Ca4IrPt (001) in C2/c, 10.5 Å thin film
functional: LDA
theoretical energy gap: 0.00 eV

PtNiAl2 (110) in Fm-3m, 8.4 Å thin film
functional: HSE06
theoretical energy gap: 0.00 eV

ScAuAg in P4/mmm, (110) surface, 9.9 Å film
functional: HSE06
theoretical energy gap: 0.00 eV

Mg4Pt5Cu in P4/mmm
functional: N12
theoretical energy gap: 0.00 eV

Pt3TaTeSe7 in Pm, 2D slab, 1-layer-thick film
functional: LDA
theoretical energy gap: 0.00 eV

MgNi2H3 in Cmce, (110) surface, 6.0 Å film
functional: HSE06
theoretical energy gap: 0.00 eV

Y3Ir in Pnma, (010) surface, 13.8 Å film
functional: r2SCAN
theoretical energy gap: 0.00 eV
observed: bulk Y3Ir (Pnma): band gap = 0 eV (metallic, no gap)

In2AlAs3 (010) in Imm2, 18.9 Å thin film
functional: LAK
theoretical energy gap: 1.44 eV